Simulation summary

In experiments on Ge1 S1 Se1 (β), the density is 3.6 g/cm³ (after shock compression). Within r2SCAN+D3(BJ), Ge1 S1 Se1 (space group No. 3) is found to have a cell parameter a of 3.514 Å, a b-axis length of 5.719 Å, a c of 3.620 Å, a crystal density of 4.193 g cm⁻³, an avg. NN distance rNN of 2.287 Å and a β (conventional cell) of 90.02 deg.
Within GGA-PBEsol, Ag1 Au3 Pd4 V4 (space group No. 5) (remark: doubtful) is found to have a cell parameter a of 9.125 Å, a b-axis length of 8.241 Å, a c of 4.747 Å, a crystal density of 12.56 g cm⁻³, an avg. NN distance rNN of 2.694 Å and a β (conventional cell) of 100.4 deg.
Within r²SCAN, Al1 Ga1 N2 (space group No. 156) (ordered P3m1 structure with 25% unlike-atom pairs) is found to have a cell parameter a of 3.146 Å, a c of 10.19 Å, a crystal density of 4.744 g cm⁻³ and an avg. NN distance rNN of 1.909 Å.
Within GGA-PBEsol, Au1 Co2 In3 Ni4 (space group No. 6) (biaxial ε∥ = +1.5%, (001) plane) is found to have a cell parameter a of 5.207 Å, a b-axis length of 4.080 Å, a c of 7.170 Å, a crystal density of 9.764 g cm⁻³, an avg. NN distance rNN of 2.455 Å and a minimum first-shell distance around Co of 2.327 Å.
Within r²SCAN, Hf1 O8 Ta2 V1 (space group No. 21) (at 6 GPa) is found to have a cell parameter a of 5.567 Å, a b-axis length of 9.743 Å, a c of 5.573 Å, a crystal density of 7.902 g cm⁻³, an avg. NN distance rNN of 1.986 Å and a minimum first-shell distance around O of 1.957 Å.
Experiment gives C4 Cl6 Ge2 O4 Ru1 (P21/c) b = 10.025 Å (X-ray diffraction, on the paper's own axes). Within HSE06+D3, C4 Cl6 Ge2 O4 Ru1 (space group No. 14) (at 1 GPa) is found to have a cell parameter a of 8.209 Å, a b-axis length of 9.909 Å, a c of 11.37 Å, a crystal density of 2.671 g cm⁻³, an avg. NN distance rNN of 1.663 Å and a minimum first-shell distance around O of 1.131 Å.
Experimentally, unstrained W2C (P-31m) has a = 5.19, c = 4.724 Å (neutron powder diffraction). Experimentally, unstrained W2C (hexagonal) has a density of 17.2 g/cm³ (theoretical density). epsilon-Fe2N-type tungsten hemicarbide (ε_[0001] = +1.6%, uniaxial) was studied in r²SCAN, where its cell parameter a equals 5.206 Å, its c equals 4.824 Å, its crystal density equals 16.70 g cm⁻³, its avg. NN distance rNN equals 2.105 Å, its minimum first-shell distance around W equals 2.099 Å and its longest W bond length in the first coordination shell equals 2.123 Å.
Y3Sc3RhPbSi (space group P-6) (-2.4% biaxial strain in the (0001) plane) was studied in r²SCAN, where its cell parameter a equals 7.514 Å, its c equals 4.332 Å, its crystal density equals 5.799 g cm⁻³, its avg. NN distance rNN equals 2.921 Å, its minimum first-shell distance around Sc equals 2.798 Å and its longest Sc bond length in the first coordination shell equals 3.550 Å.